We ran r2SCAN on As4 Cs6 La1 O16 Sc1 (#12) and found that its cell volume per atom is 18.9 A^3/atom.

In experiments on Au1 Na3 S2 (R-3c), the volume is 23.31 Å³/atom (diffraction). When Au1 Na3 S2 (#167) is calculated with r2SCAN, the cell volume per atom is 23.1 A^3/atom.

We ran r2SCAN+rVV10 on half-Heusler LiCdAs (F-43m) and found that its cell volume per atom is 20.3 A^3/atom.

We ran r2SCAN on As2 P1 Pd6 (#189) and found that its cell volume per atom is 15.1 A^3/atom.

We ran r2SCAN+rVV10 on RbIn3Br4 (P-1) and found that its cell volume per atom is 33.3 A^3/atom.

We ran r2SCAN+rVV10 on CsPd3Bi2 (P6/mmm) and found that its cell volume per atom is 26.0 A^3/atom.

When Lu1 Mg3 (#129) is calculated with r2SCAN, the cell volume per atom is 24.1 A^3/atom.

In the lab, Ta2C (P-3m1) shows a volume of 13.77 Å³/atom (293 K, diffraction). We ran r2SCAN+rVV10 on anti-CdI2-type Ta<sub>2</sub>C and found that its cell volume per atom is 13.7 A^3/atom.

When As1 P3 Zr2 (#129) is calculated with r2SCAN, the cell volume per atom is 17.4 A^3/atom.

Measurements on YNiSn (Pnma) find a volume of 20.30 Å³/atom (diffraction). When YNiSn (Pnma) is calculated with PBE, the cell volume per atom is 20.6 A^3/atom.

In the lab, ThOs2 (Fd-3m) shows a volume of 19.04 Å³/atom (diffraction). When ThOs2 (Fd-3m) is calculated with r2SCAN, the cell volume per atom is 19.0 A^3/atom.

When La2 Rh3 Sc1 (#71) is calculated with r2SCAN, the cell volume per atom is 21.4 A^3/atom.